First-principles data

Compound & Symmetry & System & Theory & Remark & Result & measured \\
\hline
4H-germanium & - & - & optB88-vdW & - & bulk modulus 55 GPa & Ge (diamond, Fd-3m): bulk modulus 75.2 GPa (300 K) \\
Hg2CdTe3 & I4/mmm & - & OFR2 & - & density of states within about 0.2 eV of the Fermi level 0.530 states/eV per atom & - \\
Al₃Co₂Fe₂Si & P4/mmm, tetragonal & ordering with P4/mmm symmetry, 8% of pairs unlike & N12 & doubtful: the run may have ended in a false, metastable or unconverged electronic or spin state & spin polarisation near the Fermi level -19.61 % & - \\
Pd₃CoSr₂Ge₄ & P4̄m2, tetragonal & - & LDA & doubtful: it includes the strain energy of another functional's geometry & formation energy -0.64 eV per atom & - \\
Rh3Cu2 & R-3m & - & optPBE-vdW & - & volume 13.5 Å³ per atom & - \\
lithium niobate-type zinc metagermanate & - & - & HSE06 & - & lattice constant a 5.018 Å; lattice constant c 13.06 Å; density 6.508 g/cm³; mean distance to the nearest neighbour 1.892 Å; shortest distance from Zn to its first shell of neighbours 1.986 Å; longest distance from Zn to its first shell of neighbours 1.986 Å & - \\
NiLa₂O₄ & I4/mmm, tetragonal & - & PBEsol & not the ground state; doubtful & volume 12.9 Å³ per atom & volume 13.61 Å³/atom (diffraction) \\
La₅As₄Sb & I4/mmm, tetragonal & - & SCAN+rVV10 & - & volume 30.5 Å³ per atom & - \\
La₄Ge₂SSe & Cmmm, orthorhombic & - & r²SCAN+SOC & doubtful: it includes the strain energy of another functional's geometry & energy relative to the P2/m order -25.81 meV/atom & - \\
chalcopyrite cadmium germanium arsenide & - & pressure: 2 GPa & MACE-MPA-0 (machine-learned potential) & - & volume 25.4 Å³ per atom & - \\
LiAu₂Sb & P4/mmm, tetragonal & - & PBEsol & without LO-TO splitting & highest zone-center phonon frequency 362 cm⁻¹ & - \\
CoPu₂ & P6̄2m, hexagonal & ε_biax = +3.6% in the (0001) plane & r2SCAN & doubtful: it relaxed to a cell whose proportions differ from the given one's by over 8% & density of states within about 0.2 eV of the Fermi level 2.234 states/eV per atom; spin polarisation near the Fermi level 64.84 %; largest spin moment on one atom 5.050 μB; energy relative to the unstrained cell 5.025 meV/atom; mean in-plane stress, positive in tension 0.833 GPa & - \\